{"formula": "YAu₄Sn", "sg": "#123", "xc": "DFT (PBEsol)", "N(E) within ~0.2 eV of E_F [states/eV per atom]": 0.365}
{"formula": "Sr2MnO3Cl", "sg": "P4/nmm", "case": "(100) surface, 7.7 Å film", "xc": "DFT (PBEsol)", "largest local magnetic moment (spin contribution) [μB]": 3.227}
{"formula": "Cu₂HgGeS₂Se₂", "sg": "#42", "xc": "r2SCAN+D3(BJ)-ATM", "calculated E_g (direct) [eV]": 0.247}
{"formula": "La5Pb3Se", "sg": "P63/mcm", "case": "neutral Xe interstitial, 36-atom cell", "xc": "rVV10", "N(E) within ~0.4 eV of E_F [states/eV per atom]": 0.771}
{"formula": "CsRbCd2SbAs", "sg": "Imm2", "xc": "mBEEF", "heat of formation [eV atom⁻¹]": -0.46}
{"formula": "ScSeCl", "sg": "#59", "case": "two-dimensional structure, 2-layer", "xc": "DFT-LDA", "EA [eV]": 4.72}
{"formula": "wurtzite BeO", "sg": "#186", "case": "point defect Ru_Be, 5.56% Ru doping", "experimental value": "undoped BeO (wurtzite, P63mc): band gap = 10.6 eV", "xc": "DD-r2SCANH", "remark": "doubtful: the run may have ended in a false, metastable or unconverged electronic or spin state", "calculated max. energy gap near E_F [eV]": 2.322, "calculated HOMO-LUMO energy gap ΔE_HL [eV]": 0.000}
{"formula": "Sc3Ga", "sg": "Pm-3m", "case": "(111) surface, 10.0 Å film", "xc": "HSE06 hybrid DFT", "work function [eV]": 3.71}
{"formula": "BaIrO3", "sg": "C2/c", "case": "Lu substituting for Ba (10-fold site), 1 in 6", "xc": "HSE06 hybrid DFT", "N(E) within ~0.4 eV of E_F [states/eV per atom]": 0.342}
{"formula": "RbIO3", "sg": "Pmn21", "case": "(110) surface, 10.9 Å film", "xc": "DFT (PBEsol)", "surface energy [J m⁻²]": 0.27}
{"formula": "Rh₃Sn₄", "sg": "#166", "xc": "HSE06 hybrid DFT", "remark": "doubtful: it includes the strain energy of another functional's geometry", "heat of formation [eV atom⁻¹]": -0.54}
{"formula": "InS", "sg": "#166", "case": "two-dimensional structure, 3-layer", "xc": "OFR2", "average electron effective mass [mₑ]": 0.21}
{"formula": "RbLi₂SbSe₄", "sg": "#121", "case": "point defect Krᵢ (q = 0), 64-atom cell, chemical potentials of the pure elements", "xc": "DFT (PBEsol)", "formation enthalpy [eV]": 1.30}
{"formula": "Al₄CN₂O", "sg": "#121", "case": "point defect N_C (q = 0), 40-atom cell, chemical potentials of the pure elements", "xc": "HSE06 hybrid DFT", "remark": "doubtful: it includes the strain energy of another functional's geometry", "formation enthalpy [eV]": -1.37}
{"formula": "(11-20)-oriented NiF₃ surface", "sg": "#148", "case": "9.6 Å thick film", "xc": "DFT (PBEsol)", "surface energy [J m⁻²]": 0.73}
{"formula": "Cs₃RhF₆", "sg": "#148", "case": "point defect Rb_Cs (site 1 of 2), on 1 of 9 sublattice sites", "xc": "HSE06 hybrid DFT", "ΔE_sub [eV]": -0.15}
{"formula": "InGaPSb", "sg": "I212121", "case": "neutral Sb-on-P antisite, 32-atom cell, from the pure elements", "xc": "PET-OMAD-S (machine-learned potential)", "formation enthalpy [eV]": 0.55}
{"formula": "Ga4Si2TeSe", "sg": "I-4", "xc": "HSE06 hybrid DFT", "B_0 [GPa]": 59}
{"formula": "In₂TiO₅", "sg": "#63", "xc": "DD-r2SCANH", "calculated max. energy gap near E_F [eV]": 5.079, "calculated HOMO-LUMO energy gap ΔE_HL [eV]": 5.079}
{"formula": "Cd₇ZnSeTe₇", "sg": "#160", "xc": "HSE06 hybrid DFT", "calculated max. energy gap near E_F [eV]": 1.245, "calculated HOMO-LUMO energy gap ΔE_HL [eV]": 1.245}
{"formula": "(11-20)-oriented HfTiAsP surface", "sg": "#164", "case": "9.0 Å thick film", "xc": "rev-vdW-DF2", "remark": "doubtful: it includes the strain energy of another functional's geometry", "surface energy [J m⁻²]": 1.97}
{"formula": "TiRh₅", "sg": "#65", "case": "point defect Zr_Ti, on 1 of 6 sublattice sites", "xc": "DFT (PBEsol)", "N(E) within ~0.4 eV of E_F [states/eV per atom]": 1.032}
{"formula": "PdAu₂In", "sg": "#119", "case": "point defect Zn_In, on 1 of 8 sublattice sites", "xc": "BLYP", "N(E) within ~0.4 eV of E_F [states/eV per atom]": 0.334}
{"formula": "CaPdAgSi2", "sg": "I-4m2", "xc": "rMS-RPBEl", "N(E) within ~0.2 eV of E_F [states/eV per atom]": 0.441}